How well do first-principles methods describe KGa2Cl7 (Pna21)?

### Volume
| source | value | notes |
|---|---|---|
| r2SCAN+rVV10 | 27 Å³/atom | calculated |
| expt. | 28.30 Å³/atom | diffraction |